C4H10O in P1, triclinic, at 1.5 GPa / r2SCAN+D3(BJ) / volume: 6.7 Å³/atom [measured: C4H10O (P1) at ambient pressure: volume = 7.99 Å³/atom (110 K, diffraction)]
Mg4IrPtAl2 in P-6m2, at 2 GPa / WC / density of states within about 0.2 eV of the Fermi level: 0.445 states/eV per atom
CrFe3 in P-6m2 / WC / density of states within about 0.2 eV of the Fermi level: 1.344 states/eV per atom / mean Fermi velocity: 2.677 10⁵ m/s / energy relative to the R-3m structure: -0.37 meV/atom
B19 TiPd in Pmma, orthorhombic, ε_[001] = +0.5%, uniaxial / hybrid DFT (HSE06) / volume: 15.4 Å³/atom [measured: unstrained TiPd (Pm-3m): volume = 16.08 Å³/atom (diffraction)]
Pb2Cd4Se3Te3 in Cm, monoclinic, at 1.5 GPa / r2SCAN-L / electron effective mass: 0.44 m_e
KIn2TiCl6 in R3, rhombohedral, ε_[1-100] = -3%, uniaxial / DFT (r2SCAN) / magnetic moment: 0.10 μB/atom
Sc2GeTe in P3m1, P3m1 order with 25% unlike pairs / BEEF-vdW / density of states within about 0.4 eV of the Fermi level: 0.514 states/eV per atom
CuLi2IrH6 in P-3m1 / SG4 / lowest optical phonon at the zone centre (negative if imaginary): -122.2 cm⁻¹ / mean electronic relative permittivity: 4.654 / long-wavelength refractive index (mean over directions): 2.157
Sc4CAs2 in I4/mmm, on the lattice of Sc4CSb2 / PET-OMat-S (machine-learned potential) / bulk modulus: 42 GPa
VHg in Pm-3m / AM05 (remark: not the ground state) / magnetic moment: 0.49 μB/atom
silver(I) telluride (Ag2Te) in Cmcm, orthorhombic / DFT (r2SCAN) / hole mass (harmonic mean over directions): 0.293 m_e / shear modulus (Hill average): 10.39 GPa / Young's modulus (Hill average): 27.80 GPa / transverse speed of sound in a polycrystal: 1.208 km/s / elastic Debye temperature: 135.1 K [measured: Ag2Te (α, monoclinic, P21/c): Debye temperature = 150 K (80 K); Ag2Te (β, Fm-3m): hole mass = 1.5 m_e]
V4AlSn in I422, tetragonal, same cell size and shape as Ta4AlSn / DFT (r2SCAN) / elastic constant C33: 190.6 GPa / elastic constant C44: 47.05 GPa / Poisson's ratio (Hill average): 0.234 / longitudinal speed of sound in a polycrystal: 4.508 km/s / transverse speed of sound in a polycrystal: 2.656 km/s / elastic Debye temperature: 333.0 K
Sc2InSe in R3m, rhombohedral, same cell size and shape as Sc2InS / optB88-vdW / density of states within about 0.2 eV of the Fermi level: 0.672 states/eV per atom / mean Fermi velocity: 3.259 10⁵ m/s
PtCd15 in P-6m2, hexagonal / DFT (r2SCAN) / density: 9.531 g/cm³ / mean distance to the nearest neighbour: 2.983 Å / lattice constant a: 6.179 Å / lattice constant c: 9.912 Å / mean distance from the Cd site to its 12 nearest neighbours: 3.077 Å
Hf2Zn3Al3 in Pmmm / hybrid DFT (HSE06) (remark: doubtful: it includes the strain energy of another functional's geometry) / formation energy: -0.39 eV/atom [measured: Hf2Zn3Al3 (alloy, Pm-3m): formation enthalpy = -360.8 kJ/mol, or -0.4674 eV/atom (300 K, direct drop calorimetry)]
carbon disulphide (CS2) in Pbcn, orthorhombic, at 1.5 GPa / EV93 (remark: doubtful) / electron effective mass: 1.33 m_e
AgZnGaSe3 in Cm, monoclinic / r2SCAN+D3(BJ)-ATM / formation energy: -0.61 eV/atom
InGaPAs in Cm, monoclinic, ε_[001] = +1%, uniaxial / DFT (LDA) / energy relative to the unstrained cell: 0.732 meV/atom / uniaxial stress, positive in tension: 0.979 GPa
spinel MgTi2O4, (111) plane strained biaxially by -1.2% / DFT-PBEsol / calculated band gap: 0.00 eV
Cu4BeZnGe2Se6Te2 in Pm, monoclinic, (001) plane strained biaxially by -0.8% / DFT-PBEsol / volume: 21.7 Å³/atom
HfVS2Se2 in P-3m1, on the lattice of HfTaS2Se2 / r2SCAN+SOC / density of states within about 0.2 eV of the Fermi level: 0.300 states/eV per atom / largest spin moment on one atom: 1.451 μB / largest orbital moment on one atom, in size: 0.041 μB
HfZr5S6 in P-62m, hexagonal / DFT (r2SCAN) / calculated band gap: 0.00 eV
YLuH2O2S2 in Pm, monoclinic, (001) plane strained biaxially by -1.2% / DFT (r2SCAN) / lattice constant a: 5.342 Å / lattice constant b: 3.831 Å / lattice constant c: 6.309 Å / density: 5.059 g/cm³ / mean distance to the nearest neighbour: 1.732 Å / shortest distance from O to its first shell of neighbours: 0.972 Å
Mg2Hg3Te5 in I-4m2, tetragonal / DFT-PBEsol / density: 6.272 g/cm³ / mean distance to the nearest neighbour: 2.800 Å / lattice constant a: 4.614 Å / lattice constant c: 32.05 Å / mean distance from the Mg site to its 4 nearest neighbours: 2.787 Å